* monoclinic CaLa$_2$TiO$_6$ (P2$_1$/c, No. 14): r²SCAN cell volume per atom 13.6 A^3/atom
* BN: monolayer hexagonal BN with 1 C and 1 O added, and 3 B removed, structure 5bc916: PBEsol net change in energy since the start -1.15 eV
* cubic Co$_2$GaAl (Fm$\bar{3}$m, No. 225): r²SCAN ρ 7.74 g/cm3, ΔE vs. competing phases 2 meV per atom, cohesive energy (E$_{coh}$) 4.33 eV/atom, density of states at the Fermi level 0.21 per eV per atom
* 4H-Al$_3$GaN$_4$ layer (d = 9 µm, doping N = 2·10¹⁵ cm⁻³): PBE electron-phonon scattering with PBE bands corrected to HSE06, in an energy-diffusion equation e⁻ drift velocity at breakdown 0.689 10⁷ cm/s
* hexagonal Ba$_3$Mo$_2$O$_9$ (P6$_3$/mmc, No. 194): r²SCAN ρ 6.05 g/cm3, ΔE vs. competing phases 14 meV per atom, cohesive energy (E$_{coh}$) 5.85 eV/atom
* SrTl2Al2 (I4/mmm): r2SCAN+rVV10 ρ 7.01 g/cm3, cohesive energy (E$_{coh}$) 2.95 eV/atom, density of states at the Fermi level 0.31 per eV per atom
* Si: silicon with 1 Al, 1 Si and 1 H added, in charge state +2, structure fea09e: PBEsol net change in energy since the start 0.67 eV
* rhombohedral YNbN$_2$ (R$\bar{3}$m, No. 166): PET-OMat, on slabs that it relaxed and DFT didn't area-weighted surface energy ⟨γ⟩ from the Wulff construction (MLIP-relaxed slabs, no DFT relaxation) 0.90 J m⁻², area fraction of the dominant facet family in the Wulff shape (slabs relaxed by MLIP only) 100 %, flatness of the Wulff polyhedron from surface slabs optimised solely by an ML potential 1, elongation of the equilibrium crystal shape from slabs relaxed only with a machine-learning interatomic potential 1.01, sphericity Ψ of the Wulff construction from MLIP-relaxed slabs without DFT relaxation 0.81
* orthorhombic TmPdGe (Imm2, No. 44): r²SCAN (remark: 4f moments left out) net spin moment 0.00 μB/atom
* Ti3N4 (P63/m): r²SCAN ρ 3.99 g/cm3, cohesive energy (E$_{coh}$) 6.27 eV/atom
* TbAlCH (R-3m), (0001) surface: r²SCAN surface energy 1.16 J m⁻²
* cubic ScW$_2$ (Fd$\bar{3}$m, No. 227): GGA-PBEsol net spin moment 0.00 μB/atom
* orthorhombic NbRh (Pmma, No. 51), (110) face: r2SCAN+rVV10 (remark: perhaps lowered by a distortion) surface energy 2.57 J m⁻²
* trigonal Rb$_3$BaH$_5$ (P$\bar{3}$m1, No. 164): r²SCAN ρ 3.03 g/cm3, ΔE vs. competing phases 13 meV per atom, cohesive energy (E$_{coh}$) 2.14 eV/atom
* tetragonal BaRu$_2$Sb$_2$ (I4/mmm, No. 139), spin polarization neglected: r²SCAN ρ 7.86 g/cm3, cohesive energy (E$_{coh}$) 4.47 eV/atom, density of states at the Fermi level 0.32 per eV per atom
* hexagonal ZrNiGa (P$\bar{6}$2m, No. 189), (0001) face, spin polarization neglected: r²SCAN surface energy 2.14 J m⁻²
* LaCuSe2 (P3m1): r²SCAN formation enthalpy -1.45 eV/atom
* Sc2TeO6 (P321): NEVPT2 vertical excitation energy to the ⁴T2 state of Cr(III) 1.94 eV, ⁴A2→⁴T1(F) transition energy of Cr³⁺ 2.94 eV
* orthorhombic Ba$_2$SiO$_4$: a learned potential, on slabs that it relaxed and DFT didn't area-weighted surface energy of the Wulff shape (MLIP-relaxed slabs, no DFT relaxation) 0.91 J m⁻², area fraction of the dominant facet family in the Wulff shape (MLIP-relaxed slabs, no DFT relaxation) 24 %, flatness of the equilibrium crystal shape from slabs relaxed with a machine-learning potential rather than DFT 1.13, elongation of the Wulff polyhedron based on surface slabs relaxed by a machine-learned force field instead of DFT 1.03, Wulff shape sphericity (MLIP-relaxed slabs, no DFT relaxation) 0.94
* monoclinic ZrS$_2$Cl$_2$ (C2/m, No. 12), (001) face: r2SCAN+rVV10 VBM depth below vacuum (semi-local functional) 6.32 eV, electron affinity (semilocal DFT) 4.72 eV
* BaAuGe (P63/mmc): r²SCAN ρ 7.98 g/cm3, ΔE vs. competing phases 35 meV per atom, cohesive energy (E$_{coh}$) 3.84 eV/atom, density of states at the Fermi level 0.77 per eV per atom
* orthorhombic LuAlO$_3$ (Pnma, No. 62): r2SCAN+rVV10 cell volume per atom 9.8 A^3/atom
* NaCl-type ZrAs, (100) face: r²SCAN work function 3.75 eV
* NaCl-type YS: r²SCAN cell volume per atom 21.1 A^3/atom; vs measured: volume 20.65 Å³/atom (diffraction)